[rev-vdW-DF2] RhSeSO8 (Cm): lattice constant a = 9.019 Å, lattice constant b = 7.207 Å, lattice constant c = 4.698 Å, density = 3.768 g/cm³, mean distance to the nearest neighbour = 1.626 Å, β of the conventional cell = 99.25 °
[r2SCAN meta-GGA] W3VMn8 (P3m1), -1.2% biaxial strain in the (0001) plane: lattice constant a = 4.610 Å, lattice constant c = 7.726 Å, density = 12.17 g/cm³, mean distance to the nearest neighbour = 2.411 Å, shortest distance from Mn to its first shell of neighbours = 2.223 Å, longest distance from Mn to its first shell of neighbours = 2.785 Å
[r2SCAN meta-GGA] HfZrN2 (Pmmn): lattice constant a = 3.210 Å, lattice constant b = 4.549 Å, lattice constant c = 6.457 Å, density = 10.49 g/cm³, mean distance to the nearest neighbour = 2.241 Å
[r2SCAN meta-GGA] hafnium germanide (Hf2Ge) (I4/mcm), +1.5% uniaxial strain parallel to [110]: lattice constant a = 6.633 Å, lattice constant c = 5.277 Å, density = 12.29 g/cm³, mean distance to the nearest neighbour = 2.769 Å, shortest distance from Ge to its first shell of neighbours = 2.639 Å, longest distance from Ge to its first shell of neighbours = 2.846 Å [experiment: unstrained Hf2Ge (I4/mcm): a = 6.595 Å (polycrystal, powder X-ray diffraction)]